crystal & space group & theory & average volume per atom [Å3/atom] & lab value \\
\hline
Mo6In5Fe4NaO32 & No. 1 & r²SCAN+U & 12 & - \\
Li3O & P-3m1 & DFT-r2SCAN & 10 & - \\
ZrHfFeS5 & No. 12 & HSE06+D3 & 20 & - \\
BaMoAgP3 & P4/mmm & DFT-r2SCAN & 21 & - \\
Cs8CrO5N9F & No. 1 & r²SCAN+rVV10 & 23 & - \\
Ga3Cu2 & No. 123 & DFT-r2SCAN & 14 & - \\
YBa3N3 & No. 1 & DFT-r2SCAN & 27 & - \\
Ti2RuO6 & P42/mnm & r²SCAN+U & 11 & - \\
ZnSeBr4 & No. 82 & DFT-r2SCAN & 30 & - \\
GaMoSbSe5 & P-1 & r²SCAN+rVV10 & 25 & - \\
Ag2CaF8 & No. 124 & DFT-r2SCAN & 15 & - \\
SrRu2S5 & I4/mcm & DFT-r2SCAN & 19 & - \\
AgLi2SiO4 & No. 84 & DFT-r2SCAN & 11 & - \\
calcium titanium trioxide & No. 161 & DFT-r2SCAN & 11 & CaTiO3 (Pnma): volume = 11.17 Å³/atom (298 K, diffraction) \\
N3O16Zr4P2HF10 & No. 1 & DFT-r2SCAN & 19 & - \\
GaPdF7 & No. 20 & r²SCAN+rVV10 & 11 & - \\
TiTbLa2O6 & No. 73 & r²SCAN+U & 16 & - \\
CuLiTe & No. 216 & r²SCAN+rVV10 & 20 & - \\
BiAu2AgO & No. 2 & r²SCAN+rVV10 & 19 & - \\
Ru2RhO6 & No. 60 & DFT-r2SCAN & 10 & - \\
Rb2NH2Cl & No. 26 & r²SCAN+rVV10 & 19 & - \\
HgReO3 & Pm-3m & r²SCAN+rVV10 & 12 & - \\
ScBiO2 & No. 147 & r²SCAN+rVV10 & 17 & - \\
ZrMnF8 & No. 65 & DFT-r2SCAN & 12 & - \\